Calculated properties

VMo11 (#71) by DFT-PBEsol => volume 15.1 Å³ per atom
PdPtPTe3 (#12) by DFT-PBEsol => volume 22.3 Å³ per atom
ordered In0.8Al0.2P0.2Sb0.8 (#119) by hybrid DFT (HSE06) => volume 31.8 Å³ per atom
Ta2Co (#140) by MACE-MPA-0 (machine-learned potential) => volume 15.6 Å³ per atom [experimental value: volume = 15.49 Å³/atom (diffraction)]
Zn3BPO7 (#8) by SevenNet-l3i5 (machine-learned potential) => volume 11.5 Å³ per atom [experimental value: volume = 10.90 Å³/atom (diffraction)]
Cs2CdSbH (#11) by PET-OMat-S (machine-learned potential) => volume 40.5 Å³ per atom
RhPt4Al5 (#83) by MACE-MPA-0 (machine-learned potential) (remark: doubtful: it relaxed to a cell whose proportions differ from the given one's by over 8%) => volume 14.3 Å³ per atom
La4Se7S (P1) by DFT (r2SCAN) => volume 25.9 Å³ per atom
FeOCl-type zirconium nitride chloride by rVV10 => volume 19.9 Å³ per atom [experimental value: ZrNCl (R-3m): volume = 17.29 Å³/atom (diffraction)]
Zn5In2Te8 (I-4m2) by PET-OMAD-S+D3(BJ) (machine-learned potential) => volume 28.9 Å³ per atom
Fe6GaGe (Fm-3m) by vdW-DF-cx => volume 11.7 Å³ per atom
RhNi3Se8 (#164) by r2SCAN+rVV10 => volume 18.5 Å³ per atom
SnGeCSi5 (#16) by DFT (LDA) => volume 18.5 Å³ per atom
K4Li3AgSe4 (I-42m) by DFT-PBEsol => volume 24.2 Å³ per atom
Zr5S4 (#87) by DFT (r2SCAN) => volume 20.6 Å³ per atom
ordered MnGaAl0.5In0.5 (#38) by hybrid DFT (HSE06) (remark: doubtful) => volume 19.6 Å³ per atom
Mg2NiS4 (#74) by MACE-MPA-0 (machine-learned potential) => volume 19.7 Å³ per atom
Ti4NiCu (#123) by MACE-MPA-0 (machine-learned potential) => volume 15.1 Å³ per atom
CuIn2Se3Cl (#8) by hybrid DFT (HSE06) => volume 28.3 Å³ per atom
PbSn5Se5S (Cm) by PET-MAD-S 1.6 (machine-learned potential) => volume 27.9 Å³ per atom
Li3CuAgO4 (#8) by DFT-PBEsol => volume 10.4 Å³ per atom
SrPt2As2 (#14) by PET-OMAD-S (machine-learned potential) => volume 19.6 Å³ per atom
ordered Cd0.2Hg0.4Zn0.4Te (#5) by PET-OMAD-S (machine-learned potential) => volume 31.7 Å³ per atom
CuCNSe (#36) by hybrid DFT (HSE06) => volume 20.5 Å³ per atom
Sr2SiF8 (#12) by PET-MAD-S 1.6 (machine-learned potential) => volume 14.1 Å³ per atom
BeHg4Te5 (#82) by hybrid DFT (HSE06) => volume 32.2 Å³ per atom
ordered CsKTe0.5Se0.5 (#74) by PBE0 => volume 44.2 Å³ per atom
CaTaNO2 (#140) by hybrid DFT (HSE06) => volume 12.1 Å³ per atom
GeGaSbSe (P3m1) by r2SCAN+D3(BJ) => volume 27.3 Å³ per atom
YTiCu6 (#25) by DFT (r2SCAN) => volume 14.4 Å³ per atom
Mg2Y3Au2AgIn (Amm2) by DFT-PBEsol => volume 22.2 Å³ per atom
Ti4PtZn (P4/mmm) by DFT (r2SCAN) => volume 16.0 Å³ per atom